{"formula": "Na2TiN2", "sg": "I-42d", "xc": "HSEsol", "calculated minimum direct energy gap [eV]": 3.21, "calculated density [g/cm^3]": 3.09, "ΔE vs. competing phases [meV per atom]": 50}
{"formula": "CoCrO2(OH)2", "sg": "Fdd2", "xc": "r2SCAN+U", "calculated minimum direct energy gap [eV]": 1.70}
{"formula": "Ac3SbO3F3", "sg": "R3m", "xc": "HSE06 hybrid DFT", "calculated minimum direct energy gap [eV]": 2.27}
{"formula": "KTlSeO3", "sg": "P63", "xc": "HSE06 hybrid DFT", "calculated minimum direct energy gap [eV]": 3.26}
{"formula": "sodium thiophosphate", "sg": "P-43m", "xc": "HSE06 hybrid DFT", "calculated minimum direct energy gap [eV]": 4.50, "calculated density [g/cm^3]": 1.20, "experimental value": "Na3PS4 (P-421c): band gap 4.05 eV (powder, UV-vis diffuse reflectance); Na3PS4 (cubic, I-43m): density 2.2 g/cm³ (approximate value)"}
{"formula": "K2Na2SiSe4", "sg": "P-4", "xc": "HSE06 hybrid DFT", "calculated minimum direct energy gap [eV]": 3.15}
{"formula": "TbSF", "sg": "P4/nmm", "xc": "DFT (PBE)", "remark": "4f levels left out", "calculated minimum direct energy gap [eV]": 1.27}
{"formula": "cobalt metaphosphate", "sg": "I4122", "xc": "DFT (PBE)", "calculated minimum direct energy gap [eV]": 0.75}
{"formula": "BaNi2O4", "sg": "P6322", "xc": "r2SCAN+U", "calculated minimum direct energy gap [eV]": 2.01}
{"formula": "HgFe2Se4", "sg": "I-4", "xc": "r2SCAN+rVV10", "calculated minimum direct energy gap [eV]": 0.98}
{"formula": "BaCrSi2O6", "sg": "I4/mmm", "xc": "r2SCAN+U", "calculated minimum direct energy gap [eV]": 2.97}
{"formula": "MgGaSbTe", "sg": "P3m1", "xc": "HSE06 hybrid DFT", "calculated minimum direct energy gap [eV]": 0.53}